[DFT-PBEsol] PdAg4Sn [C2/m], (010) surface, 8.5 Å film: electron work function = 4.6 eV
[HISS] Pb4SnSe2Te3 [Imm2]: theoretical bandgap = 0.8 eV
[hybrid DFT (HSE06)] ScAl5N6 [P31m], neutral V_Al (site 1 of 2), 36 atoms per supercell, pure elements as reference: defect formation enthalpy ΔH_f = 9.5 eV
[hybrid DFT (HSE06)] Sn3Ge2 [C2], As substituting for Sn (site 1 of 6), 1 in 18: substitutional energy = 0.3 eV
[hybrid DFT (HSE06)] Ruddlesden-Popper Sr2TiO4, W_Ti, on 1 of 9 sublattice sites: theoretical widest gap in the density of states around E_F = 3.088 eV, theoretical energy gap between occupied and unoccupied states = 0.599 eV [measured: undoped Sr2TiO4 (I4/mmm): band gap = 3.52 eV (powder, 295 K, diffuse reflectance)]
[DFT (r2SCAN)] Fe5Sb4 [I4/m], (110) surface, 6.5 Å film (remark: doubtful): electron work function = 4.5 eV
[DFT (r2SCAN)] Rh7In [Fm-3m], neutral In vacancy, 32-atom cell: average nearest-neighbor outward relaxation at the defect site = -0.086 Å, largest atomic shift in the host crystal = 0.086 Å
[hybrid DFT (HSE06)] BaPd2Sb2 [P4/nmm], As_Sb (4-fold site), on 1 of 12 sublattice sites: substitutional energy = 0.2 eV
[SOGGA] Ag2ZnF5 [Cmcm], (001) surface, 10.6 Å film: electron work function = 6.9 eV
[MS1] LuScMn2Ru2Si4 [C222]: density of electronic states g(E) within roughly 0.4 eV on either side of the Fermi level = 0.330 states/eV per atom, electron spin polarization in an energy window around E_F = 15.27 %, maximum site-projected spin moment = 2.874 Bohr magnetons
[DFT (LDA)] CaGe2As2 [R-3m], 2D slab, 1 ML (remark: doubtful: it includes the strain energy of another functional's geometry): heat of formation = -0.3 eV per atom
[mBEEF] (101) Mg2HfZn3 surface [P4/mmm], d_slab = 12.0 Å: theoretical bandgap = 0.0 eV